DFT results

## Ba₂VH₆ (Fm3̄m)
DFT-r2SCAN results
heat of formation: -0.59 eV atom⁻¹

## RbBiCo₂O₅ (Cmc2₁)
r2SCAN+rVV10 results
heat of formation: -1.33 eV atom⁻¹

## ScAsO₄ (P2₁/c)
DFT-PBE results
calculated energy band gap: 1.77 eV

## MnAlSb2O6 (P1)
DFT-r2SCAN results
remark: the magnetic order is undecided
magnetization M: 0.40 μB/atom

## Ca₃(CN₂)Te₂ (C2/m)
r2SCAN+rVV10 results
volume: 22.7 Å³ per atom

## SrCrO3 (P3121)
r2SCAN+U results
density: 5.58 g/cc

## Gd₂Bi₄O₉ (P4₂/mcm)
DFT-r2SCAN results
maximum on-site magnetic moment: 6.86 μ_B
magnetization: 0.00 T
E(lowest non-FM order) − E(FM): -1 meV per magnetic atom

## tetragonal scheelite KIO₄
DFT-PBE results
volume: 18.7 Å³ per atom
experiment: volume = 17.49 Å³/atom (diffraction)

## Li₂ZnO₂ (I4̄)
r2SCANh results
magnetization M: 0.00 μB/atom

## Cu₃MgScS₄ (P4̄3m)
DFT-HSE06 results
calculated smallest direct band-gap energy E_g,dir: 2.87 eV

## BaRu₂Ge₂ (I4/mmm)
DFT-PBE results
density: 7.49 g/cc
formation energy ΔE_cp relative to the most competing phases: 20 meV atom⁻¹
cohesive energy E_c: 5.01 eV atom⁻¹
electronic DOS g(E_F): 0.40 per eV per atom

## AgTiVSe₄ (P2/m)
r2SCAN+rVV10 results
maximum on-site magnetic moment: 1.83 μ_B
magnetization: 0.16 T
modulus of the electron spin polarization P(E_F): 90 %
E(lowest non-FM order) − E(FM): 5 meV per magnetic atom